DFT results

Crystal, Space group, Case, Method, Remark, Result, experiment
A15 Mo₃Ge, -, -, PET-OMat-S (machine-learned potential), -, E_form -0.16 eV per atom, formation enthalpy = -21 kJ/mol
P₂O₂Se, I4/mmm, -, LDA, without LO-TO splitting, highest Γ-point phonon frequency 493 cm⁻¹, -
MnTa2O6, C2/m, on the lattice of MnV2O6, HSE06, -, computed band-gap energy 3.02 eV, -
ordered Si₀.₁₂₅Ge₀.₈₇₅, P4̄m2, -1% uniaxial deformation along [110], GFN1-xTB (tight binding), -, E_strained − E_unstrained 0.528 meV per atom; uniaxial stress (tension positive) -0.701 GPa, -
orthorhombic germanium(II) sulfide, -, [010]–[100] shear strain: +3%, rVV10, -, computed band-gap energy 1.30 eV, unstrained GeS (Pnma): band gap = 1.65 eV
ordered YCuGe₀.₅Sn₀.₅, P3m1, -, PBEsol, without LO-TO splitting, highest Γ-point phonon frequency 214 cm⁻¹, -
Rb₂PdF₃Cl, Amm2, constrained to the K₂PdF₃Cl lattice, WC, -, computed E_g^dir 1.451 eV, -
RbAgZnS2, C2/c, -, r2SCAN, -, CBM effective mass 0.22 m0, -
Ca₂YS₃, P3̄m1, +3% uniaxial deformation along [0001], r2SCAN+D3(BJ), -, "near-Fermi-level density of states (DOS, window half-width ≈ 0.2 eV) 0.211 states/eV per atom; E_strained − E_unstrained 6.161 meV per atom; uniaxial stress (tension positive) 3.058 GPa", -
B1 aluminium nitride, -, +2.4% (001) biaxial strain, HSE06+BSE, -, 589 nm refractive index with excitonic contributions included 2.392, unstrained AlN (P63mc): refractive index = 2.15 (at 413.3 nm)
B1 aluminum monophosphide, -, -, TM, doubtful, "near-Fermi-level density of states (DOS, window half-width ≈ 0.4 eV) 0.274 states/eV per atom", -
SrMg₂SbBi, P3m1, -, WC, -, computed E_g^dir 1.033 eV, -
Zr₂AgAl, P4/mmm, +0.5% uniaxial deformation along [110], r2SCAN, -, volume 19.4 Å³/atom, -
CaSn2Te3, P-3m1, -, PBEsol, -, E_form -0.71 eV per atom, -
Co₂Si₂Ge, P3̄m1, -, HSE06, -, volume 12.1 Å³/atom, -
ScInSnAl, Pmmm, -, PBEsol, -, lowest optical phonon frequency at Γ (imaginary shown as negative) 65.08 cm⁻¹, -
diindium trioxide (In₂O₃), R3̄, [112̄0]–[11̄00] shear strain: +2.25%, r2SCAN, without LO-TO splitting, highest Γ-point phonon frequency 611 cm⁻¹, "unstrained In2O3 (cubic bixbyite, Ia-3): highest zone-centre phonon = 636.2 cm⁻¹ (single crystal, 10 K, Raman spectroscopy)"
CuSc2O, R3m, -1.5% biaxial strain in the (0001) plane, SevenNet-0 (machine-learned potential), without LO-TO splitting, highest Γ-point phonon frequency 383 cm⁻¹, -
MgY2SiO6, R-3, -, PBEsol, doubtful, direction-averaged hole mass m_h (harmonic mean) 1.957 m0, -
CaMgRh2Ge2, P-3m1, -, PBEsol, -, "near-Fermi-level density of states (DOS, window half-width ≈ 0.2 eV) 0.555 states/eV per atom; isotropic shear modulus μ (Hill approximation) 46.22 GPa; Young's modulus E in the Hill approximation 117.1 GPa; C11 198.2 GPa; C12 75.04 GPa; C13 37.71 GPa", -
ordered BaYAgSTe₁.₅Se₀.₅, Cm, -, PBEsol, -, E_form -1.48 eV per atom, -
NiAl₂, Fm3̄m, -, LDA, -, lowest optical phonon frequency at Γ (imaginary shown as negative) 282.9 cm⁻¹, -
KHg2GaSe4, I-4, -, PBEsol, -, maximum zone-centre vibrational frequency of the computational cell 225.4 cm⁻¹, -
CuAgWS₄, I222, -, r2SCAN+rVV10, -, direction-averaged hole mass m_h (harmonic mean) 0.967 m0; maximum zone-centre vibrational frequency of the computational cell 457.3 cm⁻¹; Cu₂WS₄–Ag₂WS₄ mixing energy (I4̄2m endmembers as reference) -6.275 meV per atom, -
MgCd₅S₂Te₄, P3m1, at p = 6 GPa, HSE06, -, computed E_g^dir 1.141 eV, -
CsNdS₂, R3̄m, -, PBEsol, -, E_form -1.81 eV per atom, -
BeTlAlSe₄, I4̄, -, PBEsol, -, CBM effective mass 0.13 m0, -
Mg2YLu2In, P3m1, -, r2SCAN+D3(BJ)-ATM, -, E_form -0.28 eV per atom, -
InGa2P2As, I-4m2, at 6 GPa, HSE06, -, computed band-gap energy 1.98 eV, -
B₂Al₂N₃As, Pmm2, -, r2SCAN, -, volume 10.0 Å³/atom, -
TaRh, Pmma, constrained to the MoRh lattice, HISS, without LO-TO splitting, highest Γ-point phonon frequency 266 cm⁻¹, -
Sr3VAsO8, R3m, -, PBE0, doubtful: it includes the strain energy of another functional's geometry, Sr₃V₂O₈–Sr₃As₂O₈ mixing energy (R3̄m endmembers as reference) -0.269 meV per atom, -